First-principles data

cadmium silicon phosphide [I-42d] by PBEsol, harmonic, on the crystal relaxed again in that (remark: without LO-TO splitting) -> maximum zone-center phonon frequency (no LO-TO splitting) 476 cm-1
wulfenite (PbMoO4) [I41/a] by PET-OMat, harmonic, on a structure that the potential relaxed and DFT didn't (remark: without LO-TO splitting) -> maximum zone-center phonon frequency (no LO-TO splitting) 805 cm-1 [expt.: highest zone-centre phonon = 876 cm⁻¹ (tetragonal wulfenite, powder, Raman spectroscopy)]
pyrochlore yttrium dititanate by r2SCAN+D3 (remark: without LO-TO splitting) -> maximum zone-center phonon frequency (no LO-TO splitting) 793 cm-1
rutile zinc fluoride by revPBE (remark: without LO-TO splitting) -> maximum zone-center phonon frequency (no LO-TO splitting) 460 cm-1 [expt.: highest zone-centre phonon = 522 cm⁻¹ (rutile, B2g Raman)]
KLuW2O8 [C2/c] by HSE06 hybrid DFT (remark: without LO-TO splitting) -> maximum zone-center phonon frequency (no LO-TO splitting) 967 cm-1
schafarzikite (FeSb₂O₄) by RPBE (remark: without LO-TO splitting) -> maximum zone-center phonon frequency (no LO-TO splitting) 666 cm-1 [expt.: highest zone-centre phonon = 709 cm⁻¹ (polarised Raman)]
rock-salt RbCl [Fm-3m] by BLYP (remark: without LO-TO splitting) -> maximum zone-center phonon frequency (no LO-TO splitting) 95 cm-1 [expt.: RbCl (Fm-3m): highest zone-centre phonon = 118 cm⁻¹ (film, far-infrared transmission)]
MnCoNiLi₃O₆ [C2] by MS2 (remark: without LO-TO splitting) -> maximum zone-center phonon frequency (no LO-TO splitting) 614 cm-1